formula	space group	system	functional	result	experimental value
BrHSeTi	R3m	in the unit cell of HfSeHBr	rev-vdW-DF2	elastic constant C33 21.33 GPa; elastic constant C44 8.68 GPa; Poisson's ratio (Hill average) 0.199	-
CH$_{3}$Cl$_{3}$Sn	Pnma	-	vdW-DF-cx	theoretical smallest direct gap 4.013 eV	-
AgAl$_{3}$InRu$_{2}$	Amm2	+2.4% biaxial strain parallel to (001)	GGA-PBEsol	volume 15.6 Å³/atom	-
CrRuV$_{4}$	P4/mmm	-	MS0	density of states within about 0.2 eV of the Fermi level 0.561 states/eV per atom	-
NbO$_{10}$Ta$_{2}$V	Cm	-	GGA-PBEsol	volume 13.2 Å³/atom	-
BiNaO$_{6}$RuSb	R3	-1.2% biaxial strain parallel to (0001)	HSE06 hybrid DFT	largest spin moment on one atom 0.840 μB	-
Al4N3P	Cm	-	HSE06 hybrid DFT	mean electron effective mass 0.28 m_e	-
Pb$_{4}$STe$_{3}$	P4/mmm	-1% strain applied along the [001] axis	optPBE-vdW	volume 33.7 Å³/atom	-
CaO$_{3}$Sb	R-3	[11-20], [0001] shear strain component = +3%	PBE0	onset of strong absorption (10 per μm) 3.833 eV; reflectance at 589 nm 13.82 %; refractive index at 589 nm 2.183; extinction coefficient at 589 nm 0.000; refractive index at 193 nm 2.423; extinction coefficient at 193 nm 0.627	-
CoGaRuTa	F-43m	-	HSE06 hybrid DFT	density of states within about 0.4 eV of the Fermi level 0.270 states/eV per atom; spin polarisation near the Fermi level 97.45 %; largest spin moment on one atom 1.481 μB	-
calcium pyrotantalate (Ca$_{2}$Ta$_{2}$O$_{7}$)	P2$_{1}$	-	r2SCAN meta-GGA	formation energy -3.33 eV/atom	-
indium monoselenide (InSe)	I4/mmm	-1% biaxial strain parallel to (110)	PET-MAD-S 1.6 (machine-learned potential)	energy relative to the unstrained cell 1.995 meV/atom; mean in-plane stress, positive in tension -1.317 GPa	-
O$_{12}$Se$_{4}$TeTi	P-1	-	MACE-MPA-0 (machine-learned potential)	formation energy -1.33 eV/atom	-
Rb2PbSn2Se4	C2/m	-	r2SCAN meta-GGA	volume 32.9 Å³/atom	-
Hf$_{2}$O$_{9}$PbSr$_{3}$	P-3m1	-	HSEsol	onset of strong absorption (10 per μm) 5.238 eV; reflectance at 589 nm 10.99 %; refractive index at 589 nm 1.992; extinction coefficient at 589 nm 0.000; refractive index at 193 nm 2.292; extinction coefficient at 193 nm 0.188	-
Cr2Te2BrI	Pmm2	spins alternating (010) planes	rev-vdW-DF2	density 5.601 g/cm³; mean distance to the nearest neighbour 2.647 Å	-
Al$_{2}$Ga$_{3}$P$_{4}$Sb	Imm2	-	GGA-PBEsol	transverse speed of sound in a polycrystal 3.367 km/s; elastic Debye temperature 398.9 K	-
Ta$_{2}$VW$_{3}$	P4/mmm	-	HSE06 hybrid DFT	density of states within about 0.2 eV of the Fermi level 0.627 states/eV per atom	-
C$_{2}$GeSc$_{3}$	P6$_{3}$/mmc	-	GGA-PBEsol	density of states within about 0.4 eV of the Fermi level 0.581 states/eV per atom	-
hexagonal tantalum diboride	-	+3.6% strain applied along the [11-20] axis	WC	volume 9.2 Å³/atom	unstrained TaB2 (P6/mmm): volume 8.90 Å³/atom (diffraction)
CoPdAu2In	P3m1	-2% uniaxial strain along [0001]	GGA-PBEsol	density of states within about 0.4 eV of the Fermi level 0.939 states/eV per atom; largest spin moment on one atom 1.878 μB; energy relative to the unstrained cell 4.126 meV/atom; uniaxial stress, positive in tension -3.826 GPa	-
As$_{3}$Be$_{4}$Cs	P4/mmm	+3% [001] uniaxial strain, lateral dimensions fixed	PBEsol+D3	hole mass (harmonic mean over directions) 0.245 m_e; energy relative to the unstrained cell 3.743 meV/atom; uniaxial stress, positive in tension 2.203 GPa	-
SnGeSi2O8	Pm	-	MACE-MPA-0 (machine-learned potential)	shear modulus (Hill average) 140.2 GPa; Young's modulus (Hill average) 349.2 GPa; Poisson's ratio (Hill average) 0.245; longitudinal speed of sound in a polycrystal 8.735 km/s; transverse speed of sound in a polycrystal 5.076 km/s; elastic Debye temperature 790.4 K	-
pyrochlore lanthanum stannate	-	-2% strain applied along the [001] axis	r2SCAN meta-GGA	mean electron effective mass 0.36 m_e	-